Task: estimate the non-SCC DFTB (tight binding) result for α-quartz silicon(IV) oxide (P3₂21).
Answer: volume 12.3 Å³ per atom
Experiment gives SiO2 (P3221) a volume of 12.54 Å³/atom (diffraction).

Q: What does PET-OMat-S+D3(BJ) (machine-learned potential) give for Rb2NiF6 (Fm-3m) (+3% biaxial strain in the (001) plane)?
A: The volume is 17.3 Å³ per atom.
As measured, unstrained Rb2NiF6 (Fm-3m) has a volume of 16.83 Å³/atom (diffraction).

Q: What does PET-OMAD-S (machine-learned potential) give for zinc-blende mercury(II) selenide (F-43m)?
A: The energy of formation is -0.20 eV per atom.
In the lab, it shows a formation enthalpy of -58.6 kJ/mol (sphalerite).

Q: What does DFT-r2SCAN give for InGa₂AlSb₄ (R3m)?
A: The energy of formation is -0.23 eV per atom.

Task: estimate the PET-MAD-S 1.6 (machine-learned potential) result for xenotime YPO4 (I41/amd) (+4.5% shear strain between [100] and [001]).
Answer: energy relative to the unstrained cell 5.789 meV/atom and shear stress 3.422 GPa

Q: What does DFT-PBEsol give for Hf₂TiVO₈ (Pm)?
A: The net moment is 0.08 μB per atom.

Task: estimate the DFT (LDA) result for zirconium orthogermanate (ZrGeO₄) (I-4m2) (+4.5% biaxial strain parallel to (110)).
Answer: strain normal to the (110) plane -5.233 %

Q: What does PET-MAD-S 1.6 (machine-learned potential) give for pyrite-type magnesium dioxide (+0.5% biaxial strain parallel to (110))?
A: The energy relative to the unstrained cell is 0.401 meV/atom and the mean in-plane stress, positive in tension is 1.361 GPa.

Q: What does DFT-PBEsol give for HfSn₃Se₈ (I-42m) (+1.5% (001) biaxial strain, out-of-plane dimension fixed)?
A: The mean distance to the nearest neighbour is 2.667 Å, the shortest distance from Se to its first shell of neighbours is 2.620 Å and the longest distance from Se to its first shell of neighbours is 3.140 Å.

Q: What does PBE+U give for EuNi₄P₂ (P4₂/mnm)?
A: The net moment is 1.00 μB per atom.

Task: estimate the PET-OMat-S (machine-learned potential) result for CdZnAs4 (F222).
Answer: lowest optical phonon at the zone centre (negative if imaginary) 44.06 cm⁻¹

Task: estimate the PET-OMat-S (machine-learned potential) result for CuGaSi (P4/nmm).
Answer: energy relative to the F-43m order -27.10 meV/atom

Task: estimate the SevenNet-0 (machine-learned potential) result for FeNi (Pm-3m) (on the lattice of FePd) (remark: without LO-TO splitting).
Answer: top optical phonon 147 cm⁻¹

Q: What does DFT-PBE give for niobium digermanide (NbGe₂) (Fddd) (fixed NbSi₂ cell)?
A: The mean distance to the nearest neighbour is 2.569 Å and the mean distance from the Ge site to its 14 nearest neighbours is 2.872 Å.

Q: What does PBE+D3(BJ) give for WMoS₂Se₂ (P3m1) (+2.4% biaxial strain parallel to (0001))?
A: The lattice constant a is 3.291 Å, the lattice constant c is 12.34 Å, the density is 7.198 g/cm³, the mean distance to the nearest neighbour is 2.465 Å, the shortest distance from S to its first shell of neighbours is 2.424 Å and the longest distance from S to its first shell of neighbours is 2.430 Å.

Q: What does DFT (LDA) give for HfTe2 (P-3m1) (+2.4% biaxial strain in the (0001) plane)?
A: The density of states within about 0.2 eV of the Fermi level is 0.274 states/eV per atom and the mean Fermi velocity is 4.443 10⁵ m/s.

Task: estimate the SevenNet-0 (machine-learned potential) result for K₂AuGaI₆ (P4/mmm).
Answer: lowest optical phonon at the zone centre (negative if imaginary) -37.00 cm⁻¹

Task: estimate the PET-MAD-S 1.6 (machine-learned potential) result for lutetium(III) fluoride (LuF₃) (P-3m1) (+1.2% biaxial strain parallel to (0001)).
Answer: volume 14.0 Å³ per atom

Task: estimate the PET-OMat-S (machine-learned potential) result for Rb2AgSb (Cmcm) (+1.6% biaxial strain in the (100) plane).
Answer: energy relative to the unstrained cell 2.213 meV/atom and mean in-plane stress, positive in tension 0.554 GPa

Task: estimate the DFT-PBEsol result for Zr₂CN (P4/mmm) (+1.5% uniaxial strain parallel to [001]) (remark: without LO-TO splitting).
Answer: top optical phonon 526 cm⁻¹

Task: estimate the DFT-PBEsol result for hexagonal epsilon-niobium(III) nitride (initial space group P63/mmc).
Answer: density of states within about 0.2 eV of the Fermi level 0.617 states/eV per atom and energy relative to the WC type structure 193.8 meV/atom

Q: What does DFT-PBE give for Cu3Au-type HfIr₃?
A: The density is 20.07 g/cm³, the mean distance to the nearest neighbour is 2.806 Å, the lattice constant a is 3.968 Å and the mean distance from the Hf site to its 12 nearest neighbours is 2.806 Å.
In the lab, it shows a = 3.933 Å.

Q: What does revTPSS give for BeCo (Pm-3m)?
A: The volume is 8.5 Å³ per atom.
Measurements on BeCo (Pm-3m) find a volume of 8.85 Å³/atom (diffraction).

Q: What does DFT-PBE give for Pb2BiTaO6 (Amm2) (-1% biaxial strain in the (001) plane)?
A: The calculated band gap is 1.52 eV.